DFT results

According to DFT (LDA), monoclinic indium gallium aluminum antimonide In2GaAlSb4 in Cm (remark: doubtful: it includes the strain energy of another functional's geometry) has an E_form of -0.08 eV atom⁻¹.
According to DFT-PBEsol, tetragonal CuKNa4O2Se in P4/mmm has an E_form of -1.11 eV atom⁻¹.
At the DFT-PBEsol level, cubic Mg-Zr-Ru-Rh compound MgZrRuRh in F-43m shows an E_form of -0.52 eV atom⁻¹.
According to WC, cubic Nb-Cu compound NbCu3 in Pm-3m has an E_form of 0.38 eV atom⁻¹.
According to DFT (LDA), tetragonal Cl4Cs2F2Ge in I4/mmm (remark: doubtful: it includes the strain energy of another functional's geometry) has an E_form of -2.05 eV atom⁻¹.
At the DFT-PBEsol level, tetragonal Pt-Sn compound Pt8Sn in I4/mmm shows an E_form of -0.17 eV atom⁻¹.
According to DFT (LDA), HfCo3Zn2 in P4/mmm (remark: doubtful: it includes the strain energy of another functional's geometry) has an E_form of -0.24 eV atom⁻¹.
At the DFT (LDA) level, hexagonal Ta-Ag compound TaAg3 in P-6m2 (remark: doubtful: it includes the strain energy of another functional's geometry) shows an E_form of 0.17 eV atom⁻¹.
At the revTPSS level, tetragonal Mg-Fe-Pt compound MgFePt2 in P4/mmm shows an E_form of -0.47 eV atom⁻¹.
At the DFT-r2SCAN level, monoclinic Ag2O7Sb2 in C2/m shows an E_form of -0.81 eV atom⁻¹.
According to HSE06+D3(BJ), monoclinic S5TeV2W in Cm has an E_form of -0.93 eV atom⁻¹.
At the r2SCAN+D3(BJ) level, tetragonal Sr-Al-Ag-Sn compound SrAlAgSn2 in I-4m2 shows an E_form of -0.32 eV atom⁻¹.
According to r2SCAN+SOC, trigonal potassium silver lead fluoride KAgPbF6 in P312 has an E_form of -2.12 eV atom⁻¹.
At the DFT (LDA) level, cubic cesium rubidium magnesium chloride CsRbMg2Cl6 in Fm-3m shows an E_form of -2.17 eV atom⁻¹.
According to MACE-MPA-0 (machine-learned potential), tetragonal Rh-Pd-Pt compound Rh8PdPt in P4/m has an E_form of 0.02 eV atom⁻¹.
When BaSi (Cmcm) is measured, the formation enthalpy is -100.2 kJ/mol (powder, Knudsen effusion vapour pressures). According to BLYP, orthorhombic barium silicide BaSi in Pnma (remark: doubtful: it includes the strain energy of another functional's geometry) has an E_form of -0.39 eV atom⁻¹.
According to DFT-r2SCAN, Cd4SSe3 in Pmmm has an E_form of -0.67 eV atom⁻¹.
According to LAK, rhombohedral lanthanum rhodium germanide La2Rh3Ge in R-3m (remark: doubtful: it includes the strain energy of another functional's geometry) has an E_form of -0.83 eV atom⁻¹.
According to PET-MAD-S 1.6+D3(BJ) (machine-learned potential), monoclinic BIn4P3Sb2 in Cm has an E_form of -0.14 eV atom⁻¹.
According to DFT-PBEsol, Ta2NiSi2 in Immm has an E_form of -0.72 eV atom⁻¹.
According to rVV10, trigonal gold palladium indium antimonide Au2PdInSb in P3m1 has an E_form of -0.12 eV atom⁻¹.
According to N12, triclinic AsNb4O16Sb3 in P1 has an E_form of -2.11 eV atom⁻¹.
At the DFT-HSE06 level, hexagonal hafnium scandium boride HfScB4 in P6/mmm (1 + 1 superlattice) (remark: doubtful: it includes the strain energy of another functional's geometry) shows an E_form of -1.01 eV atom⁻¹.
At the PET-OMAD-S (machine-learned potential) level, trigonal Pd-Mg-In compound Pd3MgIn2 in P-3m1 shows an E_form of -0.63 eV atom⁻¹.
At the DFT-PBEsol level, trigonal Pd-Mg-In compound Pd3Mg2In in P-3m1 shows an E_form of -0.69 eV atom⁻¹.
At the SCAN+rVV10 level, monoclinic indium aluminum gallium phosphide InAlGaP3 in Cc shows an E_form of -0.49 eV atom⁻¹.
At the rev-vdW-DF2 level, tetragonal mercury cadmium tin antimonide HgCdSn2Sb4 in I-4 shows an E_form of 0.05 eV atom⁻¹.
According to DFT (LDA), trigonal strontium mercury magnesium phosphide Sr3Hg2Mg2P4 in P-3m1 has an E_form of -0.80 eV atom⁻¹.
At the SevenNet-l3i5 (machine-learned potential) level, orthorhombic V-Co compound VCo in Cmmm (remark: doubtful: it relaxed to a cell whose proportions differ from the given one's by over 8%) shows an E_form of -0.19 eV atom⁻¹.
When NbNi3 (Pmmn) is measured, the formation enthalpy is -130 kJ/mol (give or take 0.049, by calorimetry). According to DFT-r2SCAN, cubic Nb-Ni compound NbNi3 in Pm-3n has an E_form of -0.21 eV atom⁻¹.
According to DFT-PBEsol, orthorhombic magnesium zinc selenide Mg3ZnSe4 in Amm2 has an E_form of -1.06 eV atom⁻¹.
At the DFT-HSE06 level, rhombohedral Hf-Bi compound Hf3Bi2 in R-3m shows an E_form of -0.15 eV atom⁻¹.